First-principles data

We ran HISS on AuCuGa2Te3Se [Cm] and found that its hole mass (harmonic mean over directions) is 0.175 m_e and its energy of mixing from AuCuGa2Te4 and AuCuGa2Se4 in the I-42m structure is 12.07 meV/atom.

Experiment gives HfN (Fm-3m) a resistivity of 32 μΩ cm (300 K). We ran r²SCAN on HfN [P63/mmc] and found that its phonon-limited resistivity at 300 K is 17 μΩ cm.

Experimentally, YLiCs2Cl6 (Fm-3m) has a volume of 28.82 Å³/atom (diffraction). We ran optB88-vdW on elpasolite YLiCs2Cl6 [Fm-3m] and found that its volume is 29 Å³ per atom.

We ran PET-OMAD-S (machine-learned potential) on InAl4P3As2 [I-4m2] and found that its formation energy is -0.4 eV per atom.